Within DFT-PBEsol, CoPt7Si2 (I4/mmm) is found to have an E_form of -0.45 eV per atom.

yttrium fluoroselenide (P6_3/mmc) was studied in hybrid DFT (HSE06), where its computed bandgap energy equals 2.74 eV.

BaVAs2O8 (C2/m) was studied in DFT (r2SCAN), where its net spin moment equals 0.08 μB/atom.

InAl3P4 (P-4m2) was studied in r²SCAN+rVV10, where its directionally averaged hole effective mass (harmonic mean) equals 0.339 m0.

CClN (I4mm) (pressure: 3 GPa) was studied in DFT (LDA), where its cell volume per atom equals 17.1 Å³/atom. Experiment gives CClN (Pmmn) at ambient pressure a volume of 21.63 Å³/atom (diffraction).

Within DFT (LDA), In4MnPd5 (P4/mmm) (remark: not the ground state) is found to have a net spin moment of 0.41 μB/atom.

Ni6SiGe (R-3m) (+1% uniaxial strain along [0001]) was studied in MACE-MPA-0 (machine-learned potential), where its cell volume per atom equals 11.2 Å³/atom.

Within hybrid DFT (HSE06), VMoPt8 (P4/m) is found to have a cell volume per atom of 14.8 Å³/atom.

Within DFT (LDA), NaCaAs (F-43m) (same cell size and shape as NaCaP) (remark: doubtful) is found to have a directionally averaged hole effective mass (harmonic mean) of 3.101 m0.

Within DFT (LDA), LaZn3Al (I4mm) is found to have an E_form of -0.37 eV per atom.

NiAl2Se4 (C2/m) was studied in DFT (r2SCAN) (remark: not the ground state; doubtful), where its D(E) averaged from about 0.2 eV below to about 0.2 eV above E_F equals 0.472 states/eV per atom.

Ag2Cu4Pt (Imm2) (+3.6% [100] uniaxial strain) was studied in DFT-PBEsol, where its D(E) averaged from about 0.2 eV below to about 0.2 eV above E_F equals 0.309 states/eV per atom, its strain-induced change in total energy equals 4.841 meV/atom and its σ_uniaxial (tensile > 0) equals 2.491 GPa.